First-principles data

GeSiW (space group Cm) | DFT-PBEsol (remark: doubtful: it includes the strain energy of another functional's geometry) | E_f -0.21 eV/atom
antifluorite potassium sulfide | DFT (LDA) | E_f -1.19 eV/atom [experiment: formation enthalpy = -380.7 kJ/mol (298 K)]
C₂CdMgSc₆ (space group Fm-3m) | SevenNet-l3i5 (machine-learned potential) | E_f -0.53 eV/atom
ordered W₀.₅Mo₀.₅Se₂ (space group C2/m) | optB88-vdW (remark: doubtful: it includes the strain energy of another functional's geometry) | E_f -0.57 eV/atom
Ta3NbO10 (space group Pm) | DFT-r2SCAN | E_f -2.96 eV/atom
Bi5SbSe4Te5 (space group P3m1) | optB88-vdW | E_f -0.30 eV/atom
SiYb (space group Cmcm) | r²SCAN+rVV10 (remark: doubtful: it includes the strain energy of another functional's geometry) | E_f -0.71 eV/atom [experiment: formation enthalpy = -102.2 kJ/mol (298 K, Knudsen effusion mass spectrometry and weight loss)]
CMoTi (space group I-4m2) | MACE-MPA-0 (machine-learned potential) | E_f -0.40 eV/atom
BiSbSeTe₂ (space group Cm) | DFT-PBE (remark: doubtful: it includes the strain energy of another functional's geometry) | E_f -0.22 eV/atom
Al₃GaN₂P₂ (space group Pm) | DFT-PBEsol | E_f -0.63 eV/atom
K2AlF5 (space group P4/mmm) | DFT-r2SCAN | E_f -3.50 eV/atom
Mo2Cr2CN3 (space group P3m1) | SevenNet-l3i5 (machine-learned potential) | E_f -0.37 eV/atom